r2SCAN+SOC predicts that MgZn2-type Mg2Ba has a density of states N(E) averaged over approximately EF ± 0.4 eV of 0.747 states/eV per atom.
PBEsol gives Pt6ZnSn intermetallic [P4/mmm] (uniaxial [001] strain of +2.4%, laterally clamped) a calculated band-gap energy of 0.00 eV.
PBEsol predicts that a nanosheet of VTe2 (vanadium telluride) (isotropic in-plane strain of +2%) (remark: doubtful) has an energy relative to the unstrained structure of 4.813 meV atom⁻¹.
HSE06@PBE predicts that B6P [R-3m] (at a pressure of 6 GPa) (remark: doubtful: the step to a band edge, which was taken from another method's bands, may not hold here) has a calculated band-gap energy of 3.51 eV. In the lab, B6P (R-3m) at ambient pressure shows a band gap of 3.3 eV (300 K, indirect).
r²SCAN gives SnHf2GeO8 [Cmmm] ((010)-plane biaxial strain: -0.75%) a longest Hf bond length in the first coordination shell of 2.087 Å.
PET-OMAD-S (machine-learned potential) gives tetragonal CsO2 [I4/mmm] (at a pressure of 1 GPa) a mean atomic volume of 21.3 Å³/atom. As measured, CsO2 (I4/mmm) at ambient pressure has a volume of 24.55 Å³/atom (diffraction).
PBEsol predicts that MgZnTe2 [Cm] (remark: doubtful: it includes the strain energy of another functional's geometry) has a configurational energy relative to the ordered Cm structure containing 58% unlike pairs of 8.026 meV atom⁻¹.
WC predicts that HfCo5NiGe6 (hafnium cobalt nickel germanide) [Cmm2] (at a pressure of 10 GPa) has a calculated band-gap energy of 0.00 eV.
r2SCAN+D3(BJ) predicts that MgCdZn2S4 (magnesium cadmium zinc sulfide) [P3m1] (uniaxial strain ε = -1.5% along [11-20]) has a calculated min. direct gap of 2.049 eV.
PW91 predicts that AlGa2P2As [P3m1] has a calculated min. direct gap of 1.133 eV.
PET-OMat-S (machine-learned potential) gives BeZn3S4 (beryllium zinc sulfide) [P3m1] a mean atomic volume of 18.8 Å³/atom.
r2SCAN+D3(BJ) predicts that ordered Mo0.75W0.25S2 [Imm2] has a longest S bond length in the first coordination shell of 2.408 Å.